First-principles data

Within GGA-PBEsol, P substituting for Se (site 2 of 2) in Zn8S3Se2Te3 in Pm (1 in 4) is found to have a substitution energy of 1.45 eV.
Within SG4, monoclinic Zr$_{2}$ThO$_{6}$ in No. 12 is found to have an electron effective mass of 1.48 m_e.
Within GGA-PBEsol, hexagonal CuSrAs in No. 187 is found to have a bulk modulus of 65 GPa.
The (110) surface of IrRhZnGa in F-43m (4.2 Å film) was studied in GGA-PBEsol, where its surface energy equals 2.08 J/m2.
Within r²SCAN+rVV10, V$_{\mathrm{Cs}}$[0] in cubic MoKCs$_{2}$F$_{6}$ in No. 225 (supercell of 30 atoms) is found to have a net spin moment of the cell of 8 μB and a largest spin moment on one atom of 1.926 μB.
The (11$\bar{2}$0) surface plane of rhombohedral HfCuNS in No. 166 (9.0 Å thin film) was studied in GGA-PBEsol, where its surface energy equals 1.21 J/m2.
The (110) surface plane of tetragonal ordered Mg$_{0.5}$Zn$_{0.5}$Zr$_{2}$ in No. 123 (8.9 Å thin film) was studied in SevenNet-l3i5 (machine-learned potential), where its surface energy equals 1.03 J/m2.
As measured, CrInO3 (Pnma) has an ordered moment of 2.5 μB (for Cr, 1.5 K, neutron powder diffraction). perovskite CrInO$_{3}$ was studied in r²SCAN (remark: not the ground state), where its largest spin moment on one atom equals 2.568 μB.
rhombohedral As$_{2}$SSe$_{2}$ in No. 166 was studied in r²SCAN+D3(BJ), where its lattice constant a equals 3.710 Å and its lattice constant c equals 27.66 Å.
tetragonal Rh$_{4}$MnSr$_{2}$Sb$_{3}$ in No. 115 was studied in MACE-MPA-0 (machine-learned potential) (remark: not the ground state), where its formation energy equals -0.64 eV/atom.
Co$_{\mathrm{Cu}}$ (site 2 of 2) in tetragonal Cu$_{3}$SiTe$_{4}$ in No. 121 (1/12 substitution) was studied in r²SCAN, where its substitution energy equals 0.24 eV.
Within r²SCAN, Pd substituting for Hg in stannite Cu2HgSiTe4 in I-42m (1 in 4) is found to have a lattice constant a of 6.131 Å, a lattice constant c of 11.72 Å, a mean distance from the doped site to its 4 nearest neighbours of 2.656 Å and a change in volume per atom of -1.735 %.
Within LDA, the (010) surface of Ni2AlP in P21/c (13.6 Å film) is found to have a density of states within about 0.2 eV of the Fermi level of 0.420 states/eV per atom.
Within r²SCAN, the (001) surface of RuBiAs in P21/c (9.0 Å film) is found to have a mean distance to the nearest neighbour of 2.474 Å, a distance between the film's outermost nuclei of 7.053 Å and a shortest distance between two atoms of 2.312 Å.
Within rVV10, rhombohedral SnGaBiTe in No. 160 is found to have a lowest optical phonon at the zone centre (negative if imaginary) of 32.08 cm⁻¹.
The (100) surface plane of monoclinic IrV$_{9}$ in No. 12 (6.0 Å thin film) was studied in GGA-PBEsol, where its surface energy equals 3.55 J/m2.
orthorhombic ordered Zr$_{0.75}$Ti$_{0.25}$Ni$_{2}$ in No. 71 was studied in EAM (force field) (remark: doubtful: it relaxed to a cell whose proportions differ from the given one's by over 8%), where its transverse speed of sound in a polycrystal equals 2.417 km/s and its elastic Debye temperature equals 339.1 K.
Within r²SCAN, tetragonal PbSn$_{3}$La$_{4}$O$_{4}$ in No. 107 is found to have a formation energy of -2.36 eV/atom.
Sn$_{\mathrm{Ga}}$ (site 2 of 2) in tetragonal Ga$_{3}$AuTi$_{4}$ in No. 123 (1/12 substitution) was studied in r²SCAN+SOC, where its density of states within about 0.4 eV of the Fermi level equals 0.714 states/eV per atom.
Within GGA-PBEsol, Pb$_{\mathrm{Si}}$ in wurtz-stannite Cu$_{2}$MgSiS$_{4}$ (1/4 substitution) is found to have a calculated gap between filled and empty levels of 0.486 eV.
Within r²SCAN, the (11-20) surface of LiSnBr3 in R3c (7.2 Å film) is found to have an ionization potential of 6.40 eV.
Pt$_{\mathrm{Co}}$[0] in tetragonal SnPt$_{6}$Co in No. 123 (supercell of 32 atoms) was studied in r²SCAN (remark: doubtful), where its net spin moment of the cell equals 2.394 μB.
The (010) surface plane of monoclinic SnPbS$_{2}$ in No. 12 (16.4 Å thin film) was studied in HISS+SOC (remark: doubtful: the cells may differ in a second way, such as a distortion that only some of them made, so their differences needn't come from the stated change), where its electron affinity equals 3.76 eV.
Within optPBE-vdW, a neutral Ca vacancy (next to 11 Au and 5 Sn) in Ca3Au8Sn3 in P-1 (28-atom cell, from the pure elements) (remark: doubtful: it includes the strain energy of another functional's geometry) is found to have a formation energy of 2.85 eV.